{"compound": "GaN", "system": "biaxially strained by +1.5% in the (0001) plane", "lab value": "unstrained GaN (P63mc): volume 11.52 Å³/atom (diffraction)", "method": "Stillinger-Weber (force field)", "volume per atom [Å^3/atom]": 11.7}
{"compound": "Ni₃Pd₂", "space_group": "C2/m", "system": "ferromagnetic configuration", "method": "PBE", "net magnetic moment μ [μB per atom]": 0.56}
{"compound": "pyrite-type CdS₂", "method": "LDA", "calculated smallest direct gap [eV]": 1.241}
{"compound": "ordered Ge₀.₄Si₀.₆", "space_group": "R3m", "system": "biaxially strained by +2.4% in the (0001) plane", "method": "Tersoff (force field)", "volume per atom [Å^3/atom]": 21.8}
{"compound": "LiK₅S₃", "space_group": "P6̄2m", "method": "r2SCAN", "formation energy per atom [eV atom⁻¹]": -1.17}
{"compound": "GeSiCSn", "space_group": "Pmn2₁", "system": "[100] axis strained uniaxially by +3%", "method": "PBEsol", "maximum distance from Si to its first-shell neighbors [Å]": 1.898, "strain averaged over the two transverse directions [%]": -0.968}
{"compound": "Mo₃TaS₅Se₃", "space_group": "P3m1", "system": "biaxially strained by +3% in the (0001) plane", "method": "PET-OMat-S+D3(BJ) (machine-learned potential)", "volume per atom [Å^3/atom]": 19.5}
{"compound": "ordered AgTa₀.₅Nb₀.₅O₃", "space_group": "R3", "method": "HSE06", "calculated band gap E_g [eV]": 3.20}
{"compound": "GeTe", "space_group": "P6₃/mmc", "method": "PET-OMAD-S (machine-learned potential)", "ΔE relative to the B1 phase [meV atom⁻¹]": 62.64}
{"compound": "ordered Hg₀.₅Mg₀.₅Se₀.₅Te₀.₅", "space_group": "R3m", "method": "PET-MAD-S 1.6+D3(BJ) (machine-learned potential)", "formation energy per atom [eV atom⁻¹]": -0.74}
{"compound": "NbBiCa₂O₆", "space_group": "P4/mmm", "method": "WC", "remark": "doubtful: it includes the strain energy of another functional's geometry", "formation energy per atom [eV atom⁻¹]": -2.17}
{"compound": "Sn2GeSe6", "space_group": "P-31m", "system": "+2.4% biaxial strain in the (0001) plane, other dimensions held", "method": "MACE-MPA-0+D3(BJ) (machine-learned potential)", "E_strained − E_unstrained [meV atom⁻¹]": 10.50, "average in-plane normal stress (+ tensile, − compressive) [GPa]": 2.698}
{"compound": "ordered CdS₀.₅Se₀.₂₅Te₀.₂₅", "space_group": "Pm", "method": "Stillinger-Weber (force field)", "lowest optical-branch frequency at the BZ center (negative for an imaginary mode) [cm-1]": 69.61}
{"compound": "ordered GaSe₀.₅S₀.₅", "system": "atomically thin sheet", "method": "SCAN", "remark": "without LO-TO splitting", "ω_max(Γ) [cm-1]": 351}
{"compound": "LaScAl2O6", "space_group": "P4/mmm", "method": "SevenNet-0 (machine-learned potential)", "bulk modulus B_0 [GPa]": 207}
{"compound": "Ba5P4", "space_group": "Pnma", "system": "+1.6% uniaxial strain along [001]", "method": "PBEsol", "remark": "doubtful", "m_e* [m₀]": 1.50}
{"compound": "CrRuCuGa", "space_group": "P4mm", "system": "at 12 GPa", "method": "PBE", "volume per atom [Å^3/atom]": 12.8}
{"compound": "GeTiCSn", "space_group": "Pmm2", "method": "r2SCAN+rVV10", "average DOS within approximately ±0.2 eV of the Fermi level [states/eV per atom]": 0.554, "mean magnitude of the group velocity on the Fermi surface [10⁵ m/s]": 4.006}
{"compound": "MnP-type PtSi", "system": "biaxially strained by -1.2% in the (001) plane", "lab value": "unstrained PtSi (Pnma): volume 14.79 Å³/atom (diffraction)", "method": "PBE", "volume per atom [Å^3/atom]": 15.2}
{"compound": "RuNbN₂Br₂", "space_group": "P6̄m2", "method": "PBE", "average DOS within approximately ±0.2 eV of the Fermi level [states/eV per atom]": 0.567, "spin polarization P close to the Fermi level [%]": -45.42, "largest local spin magnetic moment μ_spin [μ_B]": 2.635}
{"compound": "CoB", "space_group": "Pnma", "system": "[010] axis strained uniaxially by +1.2%", "method": "PBE", "remark": "doubtful", "average DOS within approximately ±0.2 eV of the Fermi level [states/eV per atom]": 0.198}
{"compound": "NbSiC₂", "space_group": "P3m1", "system": "biaxially strained by -2% in the (0001) plane", "method": "PBE", "strain perpendicular to the (0001) plane [%]": 1.141}
{"compound": "ordered Zr₀.₅Ti₀.₅Cu", "space_group": "P4mm", "system": "biaxially strained by +1% in the (001) plane", "method": "PBEsol", "remark": "doubtful", "average DOS within approximately ±0.4 eV of the Fermi level [states/eV per atom]": 1.115, "largest local spin magnetic moment μ_spin [μ_B]": 0.710, "E_strained − E_unstrained [meV atom⁻¹]": 0.479}
{"compound": "PtRu3", "space_group": "R-3m", "method": "PBEsol", "average DOS within approximately ±0.2 eV of the Fermi level [states/eV per atom]": 1.000, "mean magnitude of the group velocity on the Fermi surface [10⁵ m/s]": 5.165}